Simulation summary

Crystal	Space group	Case	Theory	Remark	Result	expt.
HgAl5	P2/m	-	MACE-MPA-0 (machine-learned potential)	without LO-TO splitting	highest optical phonon frequency at Γ 238 cm⁻¹	-
In5AlP4As2	P3m1	-	GFN1-xTB (tight binding)	-	lowest optical-branch frequency at the BZ center (negative for an imaginary mode) 23.12 cm⁻¹	-
CuO	P4_2/mmc	-	LDA	-	lowest optical-branch frequency at the BZ center (negative for an imaginary mode) 175.7 cm⁻¹	-
NaScPBr	R3m	-	MACE-MPA-0 (machine-learned potential)	-	cell volume per atom 24.2 A^3/atom	-
MnNi2O3	Immm	-	PBE+U	-	a 3.039 Å; lattice constant b 4.308 Å; unit-cell edge length c 9.142 Å	-
Bi2RuFeO6	R3	uniaxial strain ε = +2.4% along [0001]	PBEsol	-	a 5.588 Å; unit-cell edge length c 13.61 Å; crystal density 9.085 g cm⁻³; average nearest-neighbor distance 2.067 Å; smallest first-neighbour distance of ruthenium 2.021 Å; distance from Ru to its farthest first-shell neighbor 2.027 Å	-
ordered Mo0.5W0.5S2	P-6m2	-	PBE+D3(BJ)	-	cell volume per atom 17.3 A^3/atom	-
InGaN2	P3m1	P3m1 order with 50% unlike pairs	HSE06@PBE	-	theoretical band gap 1.48 eV	In0.5Ga0.5N (alloy, wurtzite, P63mc): band gap = 1.75 eV (film, 295 K, optical absorption)